DFT results

| Compound | Symmetry | System | experimental value | Method | Remark | Result |
|---|---|---|---|---|---|---|
| CaCP2 | R-3m | - | - | PET-MAD-S 1.6 (machine-learned potential) | - | average volume per atom 27 Å^3/atom |
| B2 RuAl | - | +4.5% shear strain between [001] and [110] | - | optB88-vdW | - | lowest optical phonon frequency at Γ (imaginary shown as negative) 264.0 1/cm |
| 4H-Ge | - | -1.6% uniaxial strain along [11-20] | unstrained Ge (Fd-3m): volume 22.64 Å³/atom (298 K, diffraction) | LDA | - | average volume per atom 22 Å^3/atom |
| Cd4STe3 | Amm2 | - | - | evGW0@r2SCAN | - | calculated energy band gap 1.1 eV |
| NiCu4Sn | F-43m | - | - | HSE | without LO-TO splitting | ω_max(Γ) 344 1/cm |
| Pb3GeO8 | R-3 | - | - | HSE | - | average electron effective mass 0.10 m0 |
| YScAl2N4 | P2/m | - | - | PET-MAD-S 1.6 (machine-learned potential) | without LO-TO splitting | ω_max(Γ) 721 1/cm |
| Li2O | Pnma | -1% uniaxial strain along [010] | unstrained Li2O (Fm-3m): band gap 8.0 eV (single crystal) | HISS | - | calculated energy band gap 8.7 eV |
| NiBiIn4 | P4/mmm | - | - | r²SCAN | - | mean density of states in a window of roughly ±0.4 eV centred on EF 0.463 states/eV per atom |
| CsKBr2 | R-3m | at 2 GPa | - | PET-MAD-S 1.6 (machine-learned potential) | without LO-TO splitting | ω_max(Γ) 145 1/cm |
| NiCo2Ga3 | P4/mmm | - | - | GGA-PBEsol | - | ρ 9.200 g/cm³; mean nearest-neighbour distance 2.468 Å; a-axis lattice constant 2.781 Å; c-axis length 9.002 Å; average distance from the Ni site to its 8 nearest neighbors 2.494 Å |
| Zn3CdO2S2 | C2 | +1% biaxial strain in the (001) plane | - | r²SCAN | without LO-TO splitting | ω_max(Γ) 465 1/cm |